When monoclinic FeO$_3$ (space group C2/m) is calculated with r²SCAN+U, the formation energy is -0.62 eV atom⁻¹.
We ran r²SCAN on hexagonal Sr$_3$PbO (space group P6$_3$/mmc) and found that its formation energy is -1.64 eV atom⁻¹.
We ran r²SCAN+rVV10 on At (space group Cmcm) (no spin) and found that its formation energy is -0.02 eV atom⁻¹.
When orthorhombic NaCdBi (space group Pnma) is calculated with r²SCAN, the formation energy is -0.34 eV atom⁻¹.
When orthorhombic samarium chromite is calculated with r²SCAN, the formation energy is -3.19 eV atom⁻¹.
We ran r²SCAN on monoclinic SnGe$_5$Si (space group C2) and found that its formation energy is 0.03 eV atom⁻¹.
We ran r²SCAN on monoclinic BaCu$_3$SbO$_5$ (space group P2/c) and found that its formation energy is -1.44 eV atom⁻¹.
We ran r²SCAN+rVV10 on orthorhombic Y$_2$NiBi$_4$ (space group Pccm) and found that its formation energy is -0.63 eV atom⁻¹.
When trigonal CrGe$_4$ (space group P-3m1) is calculated with r²SCAN, the formation energy is 0.05 eV atom⁻¹.
When YIF8 (space group P21) is calculated with r²SCAN+rVV10, the formation energy is -2.80 eV atom⁻¹.
We ran r²SCAN+rVV10 on triclinic BAsO$_3$Se (space group P-1) and found that its formation energy is -1.58 eV atom⁻¹.
When monoclinic NbPO$_5$ (niobium oxide phosphate) (space group C2/c) is calculated with r²SCAN, the formation energy is -2.50 eV atom⁻¹.
We ran r²SCAN+rVV10 on hexagonal Li$_3$Ba$_2$SrBi$_3$ (space group P6$_3$/mcm) and found that its formation energy is -1.02 eV atom⁻¹.
When monoclinic CuHfSnO$_5$ (space group Cc) is calculated with r²SCAN+rVV10, the formation energy is -2.21 eV atom⁻¹.
Experiment gives Y2Cu2O5 (Pna21) a formation enthalpy of -2210 kJ/mol, or -2.545 eV/atom (powder, 298.15 K). When tetragonal Y$_2$Cu$_2$O$_5$ (space group I4$_1$/amd) is calculated with r²SCAN+U, the formation energy is -2.29 eV atom⁻¹.
We ran r²SCAN on Zr3Ti2Mn3 (space group P6/mmm) and found that its formation energy is -0.08 eV atom⁻¹.
We ran r²SCAN+U on NaCoTaO4 (space group P3) and found that its formation energy is -2.44 eV atom⁻¹.
We ran r²SCAN on Hf3Ni3Bi4 (space group I-43d) and found that its formation energy is -0.24 eV atom⁻¹.
We ran r²SCAN+rVV10 on orthorhombic Bi$_2$TeS$_2$ (space group Pnma) and found that its formation energy is -0.35 eV atom⁻¹.
We ran r²SCAN+rVV10 on tetragonal MoGe (space group P4/nmm) (spin-unpolarized) and found that its formation energy is -0.11 eV atom⁻¹.
We ran r²SCAN on tetragonal MgZn$_3$S$_4$ (space group P-4m2) and found that its formation energy is -1.14 eV atom⁻¹.
When GaNbTe3 (space group C2/m) is calculated with r²SCAN+rVV10, the formation energy is -0.39 eV atom⁻¹.
When monoclinic Bi$_3$SbTe$_6$ (space group C2/m) is calculated with r²SCAN+rVV10, the formation energy is -0.23 eV atom⁻¹.
When orthorhombic V$_4$MnNi$_{10}$ (space group Immm) is calculated with r²SCAN, the formation energy is -0.20 eV atom⁻¹.
When AlP (F-43m) is measured, the formation enthalpy is -164.5 kJ/mol, or -0.8525 eV/atom (298 K, relative to white phosphorus). When B8 aluminium phosphide is calculated with r²SCAN+rVV10, the formation energy is -0.45 eV atom⁻¹.
We ran r²SCAN on rhombohedral Ba$_2$Cl$_3$F$_{13}$ (space group R-3) and found that its formation energy is -1.81 eV atom⁻¹.
We ran r²SCAN+U on rhombohedral ZnMn$_6$O$_7$ (space group R3) and found that its formation energy is -1.92 eV atom⁻¹.
We ran r²SCAN+U+rVV10 on triclinic CoInTeO$_5$ (space group P-1) and found that its formation energy is -1.39 eV atom⁻¹.
When monoclinic Cu$_3$GeO$_4$ (space group C2/m) is calculated with r²SCAN, the formation energy is -1.05 eV atom⁻¹.
We ran r²SCAN+rVV10 on monoclinic KP$_3$I$_4$ (space group P2$_1$/c) and found that its formation energy is -0.41 eV atom⁻¹.
When triclinic Ta$_2$NbO$_8$ (space group P-1) is calculated with r²SCAN, the formation energy is -2.85 eV atom⁻¹.
We ran r²SCAN+U on trigonal Sr$_2$LuMn$_2$FeO$_9$ (space group P-3c1) and found that its formation energy is -2.61 eV atom⁻¹.